First-principles data

Compound, Space group, System, Theory, Remark, Result, expt.
GeBiSbSe4, I-4m2, at a pressure of 1.5 GPa, r²SCAN, -, V/N 26.4 A^3/atom, -
chromium triiodide (CrI3), -, sheet, r²SCAN, without LO-TO splitting, highest-frequency Γ mode without LO–TO splitting 255 cm-1, -
WTa3Se4Te4, P3m1, "uniaxial strain ∥ [0001]: +1.5%, transverse dimensions constant", LDA, doubtful, density of states within about 0.4 eV of the Fermi energy 0.596 states/eV per atom, -
cesium manganese iodide (CsMnI3), P63/mmc, -, HSE06, -, theoretical smallest direct gap 4.009 eV; maximum atom-resolved spin moment 4.530 μB, "ordered moment 3.7 μB (powder, for Mn, neutron diffraction)"
Hf3Nb2Mo3N8, Pm, "ε_[100] = +3%, uniaxial", PBEsol, -, unit-cell parameter a 5.206 Å; b lattice parameter 2.915 Å; c-axis length 11.42 Å; ρ_calc 10.74 g/cc; ⟨dNN⟩ 2.204 Å; minimum first-shell distance around Hf 2.228 Å, -
LiNbNCl, P-6m2, ε_biax = +2.4% in the (0001) plane, PBE, -, theoretical electronic band gap 0.00 eV, -
CaCeZr2O7, Imma, ε_biax = +3% in the (100) plane, PBE, -, unit-cell parameter a 7.318 Å; b lattice parameter 7.828 Å; c-axis length 10.96 Å; ρ_calc 5.023 g/cc; ⟨dNN⟩ 2.163 Å; minimum first-shell distance around Ce 2.279 Å, -
CoNi2Cu, P-6m2, -, PBE, -, V/N 11.2 A^3/atom, -
Li7BiO6, R3, -, PET-OMAD-S (machine-learned potential), -, second-order elastic constant C44 61.18 GPa; polycrystalline Poisson's ratio ν (Hill average) 0.218; longitudinal wave speed cL in a polycrystal 6.079 km/s; transverse sound velocity vt of the polycrystalline aggregate 3.651 km/s; Debye characteristic temperature from elastic data 561.3 K, -
Ir2Cu3Al3, C2/m, -, WC, -, theoretical electronic band gap 0.00 eV, -
Li6Cl5I, Cmmm, -, PBE+D3(BJ), doubtful: it includes the strain energy of another functional's geometry, formation energy per atom -1.85 eV per atom, -
InS, P-6m2, -, GW (G₀W₀@PBE), -, theoretical electronic band gap 1.39 eV, "InS (Pnnm): band gap 1.9 eV (single crystal, 300 K, optical measurements)"
SrZn4S5, R-3m, -, PBEsol, -, ρ_calc 4.784 g/cc; ⟨dNN⟩ 2.568 Å; unit-cell parameter a 3.685 Å; c-axis length 45.10 Å; mean bond length between the Zn site and its 6 nearest neighbours 2.546 Å, -
Ga3SbN4, Cm, -, WC, doubtful: the gap is so narrow that the bands may be inverted, average electron effective mass 0.34 m₀, -
GeScSbTe4, -, sheet, LDA, doubtful, ionisation energy 5.20 eV, -
cubic cesium lead bromide, -, -, LAK, -, V/N 42.8 A^3/atom, volume 40.45 Å³/atom (diffraction)
cubic aluminum antimonide, -, -, PBE, -, V/N 30.1 A^3/atom, volume 28.86 Å³/atom (diffraction)
ordered Mg0.5Zn0.5Cl2, C2/m, "+1.6% biaxial strain in (100), no Poisson relaxation", MACE-MPA-0+D3(BJ) (machine-learned potential), -, min. optical phonon freq. at Γ (imag. as negative) 85.35 cm-1, -
C2Si, P3m1, -, PBE, -, compression modulus 239 GPa, -
luzonite Ga0.75Al0.25As, -, ε_biax = +2.4% in the (001) plane, GFN1-xTB (tight binding), -, V/N 23.9 A^3/atom, -
Ga5AlAs6, Cm, ε_biax = +0.5% in the (001) plane, PBE, doubtful: the gap is so narrow that the bands may be inverted, average electron effective mass 0.02 m₀, -
Fe2Pt3Ni3, P4mm, -, PBEsol, -, density of states within about 0.2 eV of the Fermi energy 0.868 states/eV per atom; spin polarisation near the Fermi level -54.68 %; maximum atom-resolved spin moment 3.063 μB, -
tetragonal PbTiO3, P4mm, -, LDA (VWN), doubtful: it includes the strain energy of another functional's geometry, energy relative to the I4/m phase -24.57 meV/atom, -
ordered GaP0.6As0.4, R3m, -, r²SCAN, -, average electron effective mass 0.09 m₀, -